DFT results

intermetallic Mn3Pt5 (space group P4/mmm) / PET-OMat-S (machine-learned potential) (remark: not the ground state) / Voigt–Reuss–Hill shear modulus 64.65 GPa / VRH Young's modulus 170.8 GPa / elastic constant C11 273.1 GPa / elastic constant C12 87.75 GPa / elastic constant C13 126.3 GPa / elastic constant C33 207.7 GPa
Tl3AsS3 (space group R3m), +1.6% isotropic strain within the (0001) plane / LAK / atomic volume 30.6 Å3/atom; vs lab value: unstrained Tl3AsS3 (R3m): volume 26.41 Å³/atom (diffraction)
C10H10Br2O2 (space group Cc), at a pressure of 2 GPa / DFT-LDA / harmonic mean of the directional hole effective masses 3.098 m₀
C10H12N2O8S2 (space group P-1) / r2SCAN+D3(BJ) / atomic volume 10.1 Å3/atom; vs lab value: volume 10.53 Å³/atom (diffraction)